DFT results

Ca1 Ga6 Ni2 Pd2 (Amm2) / PBEsol / bulk modulus B: 117 GPa
Al4 Ni1 (I4/mmm), Ni<sub>Al</sub>[0] defect (13-fold site), Al-rich case, periodic cell with 45 atoms / PBEsol (remark: doubtful) / defect formation energy: 0.93 eV
Ga1 Rh1 Ru1 Zr1 (F-43m), (1 1 0) surface, film thickness 11.0 Å / PBEsol / calculated electronic band gap: 0.00 eV
Ga2 Mn1 Rh3 (P-3m1) / HSE06 / density of electronic states g(E) within roughly 0.4 eV on either side of the Fermi level: 0.162 states/eV per atom / spin polarisation near the Fermi level: 6.25 % / largest local magnetic moment (spin contribution): 4.214 μ_B
Ge1 Li2 Pb1 S3 Se1 (Cm) / EV93 / calculated min. direct gap: 2.556 eV
Ag1 Mg1 Zr1 (P4/nmm), (1 0 0) surface, film thickness 11.5 Å / HSE12 / work function φ: 3.34 eV
Ba1 Ca1 La1 (P4/nmm), (1 0 0) surface, film thickness 7.8 Å / HSE06 (remark: doubtful: it includes the strain energy of another functional's geometry) / specific surface energy: 0.51 J m⁻²
Ge1 La2 Ni2 Si1 (P4mm), Zn<sub>Si</sub> defect, 1 out of 4 / BEEF-vdW / substitution energy: 0.90 eV
Sr4SnSiO8 (F222) / r²SCAN+rVV10 (remark: doubtful: it includes the strain energy of another functional's geometry) / E<sub>f</sub>: -2.94 eV per atom
Ba3 Ni1 O9 Sb2 (P-3m1), v<sub>Ba</sub>[0] defect (site 1 of 2), cell size N<sub>atoms</sub> = 30 / r2SCAN / net spin magnetization integrated over the cell: 5.988 μ_B / largest local magnetic moment (spin contribution): 1.887 μ_B
La4 Se5 Y1 (I4/mmm), (1 1 0) surface, film thickness 11.9 Å / HSE06 / calculated electronic band gap: 0.00 eV
Bi2 S2 Se1, I<sub>Se</sub> defect in a sheet, 1 out of 7 / PBEsol+D3(BJ) (remark: doubtful: it includes the strain energy of another functional's geometry) / substitution energy: 0.49 eV
AISe (AgInSe<sub>2</sub>) (Pna2<sub>1</sub>), (1 0 0) surface, film thickness 14.6 Å / PBEsol / calculated min. direct gap: 0.620 eV [experiment: bulk AgInSe2 (chalcopyrite, I-42d): band gap = 1.22 eV (13 K, optical absorption)]
CsCl-type ruthenium monosilicide (Pm-3m), Ag<sub>Ru</sub> defect, 1 out of 16 / BEEF-vdW (remark: doubtful: it includes the strain energy of another functional's geometry) / substitution energy: 3.89 eV
Au1 Cu4 In1 (F-43m) / vdW-DF3-opt1 / density of electronic states g(E) within roughly 0.4 eV on either side of the Fermi level: 0.330 states/eV per atom
Pb4 S1 Se4 Sr1 (Immm) / LDA / calculated electronic band gap: 0.92 eV